First-principles data

Pb5S2I6 (C2/m) by optB88-vdW → energy of formation -0.6 eV per atom
Heusler Pd2TiSn (Fm-3m) by r²SCAN+D3 → energy of formation -0.6 eV per atom
Ag<sub>2</sub>RbS<sub>4</sub>Sb (P3<sub>2</sub>21) by optB88-vdW → energy of formation -0.4 eV per atom
hexagonal Br<sub>3</sub>La (P6<sub>3</sub>/m) by hybrid DFT (HSE06) → energy of formation -2.2 eV per atom [experiment: formation enthalpy -218.7 kcal/mol]
ISSc (Pmmn) by rev-vdW-DF2 → energy of formation -1.7 eV per atom
AuCl<sub>4</sub>Rb (C2/c) by r²SCAN+D3 → energy of formation -1.2 eV per atom [experiment: formation enthalpy -614 kJ/mol, or -1.06 eV/atom (isoperibol solution calorimetry)]
PrH2 (Fm-3m) by DFT (PBE) → energy of formation -0.6 eV per atom [experiment: formation enthalpy -47.4 kcal/mol (298 K)]
rock-salt LiCl (Fm-3m) by PET-OMat (a learned potential that was trained on PBE), at its own relaxed structure and not DFT's → energy of formation -1.8 eV per atom [experiment: formation enthalpy -408.3 kJ/mol (at 298 K)]